With LDA, we obtain for MgHgTe2 (Amm2, orthorhombic) a configurational energy (I-42d ordering taken as zero) of -3.229 meV per atom.
Calculations on La2CoAg (R-3m) with r2SCAN yield a DOS near EF (about ±0.2 eV) of 0.467 states/eV per atom and a ΔE (vs. P21/m phase) of 92.44 meV per atom.
With PBEsol, we obtain for LaErAg2Si2 (P-3m1) a DOS near EF (about ±0.2 eV) of 1.389 states/eV per atom, a degree of spin polarisation around EF of -82.47 % and a maximum spin magnetic moment on a single atom of 2.570 μB.
With r2SCAN, we obtain for SnAl2GeP4 (Amm2, orthorhombic) (Amm2 ordering, 100% unlike pairs) a D_calc of 3.608 g/cm3, a mean nearest-neighbour (NN) spacing of 2.392 Å, a unit-cell parameter a of 7.764 Å, a lattice parameter b of 9.061 Å and a c of 9.661 Å.
With PET-OMAD-S (machine-learned potential), we obtain for InB6N4As3 (Imm2, orthorhombic) ((010)-plane biaxial strain: -2.4%) a strain energy Es of 15.38 meV per atom and an average in-plane normal stress (+ tensile, − compressive) of -10.53 GPa.
With PBEsol, we obtain for MgIr2Al2 (Pmmn, orthorhombic) a softest optical mode frequency at q = 0 (negative if unstable) of 63.31 cm^-1.
Calculations on Cu2CdSiS3Se (Cm, monoclinic) with PBEsol0 yield a theoretical Eg of 2.69 eV.
With MACE-MPA-0 (machine-learned potential), we obtain for Rb2CdGeTe4 (I-42m, tetragonal) an average volume per atom of 38.4 Å^3/atom.
Calculations on Na2H4InO4Br (P4/nmm, tetragonal) with GAM yield an average volume per atom of 14.5 Å^3/atom.
Measurements on BaCu2O2 (I41/amd) find a volume of 16.48 Å³/atom (diffraction). With LDA, we obtain for BaCu2O2 (I41/amd, tetragonal) an average volume per atom of 15.6 Å^3/atom.
Calculations on MnRu2Ga (R-3m, rhombohedral) ((10-10)-plane biaxial strain: +1.5%) with PBEsol+DMFT yield a maximum long-time d-shell magnetic moment in the paramagnetic phase of 2.902 μB and a maximum instantaneous local moment of a d shell of 3.216 μB.
With SCAN+rVV10, we obtain for IrRuZnGa (F-43m, cubic) a DOS near EF (about ±0.2 eV) of 0.860 states/eV per atom and a Fermi velocity averaged over the Fermi surface of 4.730 10⁵ m/s.
As measured, unstrained SrSiO3 (C2/c) has a volume of 14.92 Å³/atom (293 K, diffraction). With PET-OMat-S (machine-learned potential), we obtain for α-strontium metasilicate (under uniaxial strain of -1.2% in the [010] direction) an average volume per atom of 15.3 Å^3/atom.
With PBEsol+SOC, we obtain for WMoCo8Al2 (P3m1, trigonal) a magnetization M of 0.14 μB/atom.
With r2SCAN, we obtain for HfPdSb (P-62m, hexagonal) an average volume per atom of 19.4 Å^3/atom.
Calculations on Cd3Hg2S5 (Imm2) with HSE06 yield a theoretical Eg of 1.29 eV.